compound & symmetry & case & method & average volume per atom [Å³ per atom] & experiment \\
\hline
Ga2AlAs3 & Imm2 & - & GFN1-xTB (tight binding) & 23.2 & - \\
TiTaSi$_{4}$ & #38 & uniaxially strained by +1% along [010] & MACE-MPA-0 (machine-learned potential) & 14.5 & - \\
Al$_{2}$Ga$_{6}$Te$_{3}$Se$_{3}$S$_{2}$ & #6 & - & PBE+D3(BJ) & 25.8 & - \\
BaSrTi$_{2}$O$_{6}$ & #8 & - & DFT (PBEsol) & 12.3 & - \\
Ge$_{3}$C & #160 & - & MACE-MPA-0 (machine-learned potential) & 16.9 & - \\
RuBr$_{3}$ & #193 & -2.4% isotropic strain within the (0001) plane & DFT-LDA & 22.3 & unstrained RuBr3 (P63/mcm): volume = 26.69 Å³/atom (293 K, diffraction) \\
MnP-type PdGe & #62 & +2% isotropic strain within the (010) plane & DFT (PBEsol) & 15.9 & unstrained PdGe (Pnma): volume = 15.75 Å³/atom (diffraction) \\
Fe2RhCo & Cmmm & - & DFT (PBEsol) & 12.0 & - \\
Ga$_{2}$TaNbN$_{4}$ & #156 & ordered P3m1 structure with 10% unlike-atom pairs & DFT (PBE) & 10.3 & - \\
FeCoPtNi & Pmmm & +0.75% biaxial strain in the (001) plane & DFT (PBE) & 12.6 & - \\
CoFe & Fd-3m & - & MEAM (force field) & 11.4 & CoFe (Pm-3m): volume = 11.66 Å³/atom (diffraction) \\
LaFeIn4 & Pmma & - & DFT (PBE) & 23.5 & - \\
Ta2S5 & Cmmm & - & r2SCAN meta-GGA & 24.6 & - \\
ordered InSb$_{0.25}$As$_{0.75}$ & #215 & - & GFN1-xTB (tight binding) & 29.7 & - \\
DyAuSn & #186 & - & MACE-MPA-0 (machine-learned potential) & 23.9 & - \\
SnTa$_{4}$C$_{3}$Ge$_{2}$ & #156 & - & DFT (PBEsol) & 16.8 & - \\